DFT results

Formula  Symmetry  System  Theory  Remark  Calculated lowest direct bandgap [eV]  experiment
LiZnN  F-43m  -  GGA-PBEsol  -  0.69  band gap 1.91 eV (at an unstated temperature)
BaPd(IO3)4  P1  on the r2SCAN structure  CAM-B3LYP  -  7.24  band gap 1.97 eV (UV-vis diffuse reflectance)
B3 Ca5 F1 O9  Cm  -  rev-vdW-DF2  -  4.30  -
BeTe  F-43m  -  HSE06+D3  -  4.43  smallest direct gap 4.2 eV
Bi2 Ca1 Mg2  P3̄m1  geometry from r2SCAN plus rVV10 nonlocal correlation  B3LYP  -  1.60  -
defect chalcopyrite zinc thiogallate  -  r2SCAN-optimized structure  r2SCANh  -  3.57  -
C  Fd-3m  on the r2SCAN structure  QSGW with the vertex  -  7.65  smallest direct gap 7.3 eV (diamond, Γ25'v to Γ15c)
CdI2-type titanium dichloride  -  -  HSE06+D3  it relaxed far from the starting structure  2.66  -
calcium silicon nitride  Pbca  r2SCAN-optimized structure  LAK  -  4.20  optical gap 4.16 eV (orthorhombic, powder, diffuse reflection spectrum)
defect chalcopyrite mercury thiogallate  I4̄  r2SCAN-optimized structure  G₀W₀@PBE  -  2.67  smallest direct gap 2.84 eV (thiogallate, 300 K, optical)
cubic potassium niobate  -  -  LAK  -  2.73  -
Br1 Cs1 I2 Pb1  Pnma  -  rVV10  -  1.88  -
boron subphosphide  R3̄m  -  DFT-LDA  -  2.47  -
barium chromate  Pnma  r2SCAN-optimized structure  HSE  -  4.41  band gap 2.63 eV (powder, UV-visible diffuse reflectance)
orthorhombic lanthanum rhodate  -  -  GGA-PBEsol  -  0.56  band gap 1.35 eV
trigonal tellurium  P3₁21  geometry from r2SCAN plus rVV10 nonlocal correlation  QSGW  -  0.64  band gap 0.34 eV (hexagonal)
lithium metagermanate  Cmc2₁  -  PBE0  -  6.51  optical gap 6.0 eV
β-strontium cyanamide  -  -  r2SCANh  -  5.18  -
cubic cesium lead chloride  -  -  HSE  -  2.85  -
Eu1 K1 S4 Si1  P2₁  -  HSE  -  1.13  band gap 1.72 eV
ferberite (FeWO4)  P2/c  on the r2SCAN+U structure  G₀W₀@r2SCAN+U  -  1.69  -
hexagonal praseodymium(III) oxide  -  -  vdW-DF2  4f levels left out  4.10  -
Pb2NbO2(SeO3)2Cl  P21  -  HSE  -  3.81  -
CsCl-type cesium bromide  Pm3̄m  geometry from r2SCAN plus rVV10 nonlocal correlation  r2SCAN0  -  6.93  band gap 7.3 eV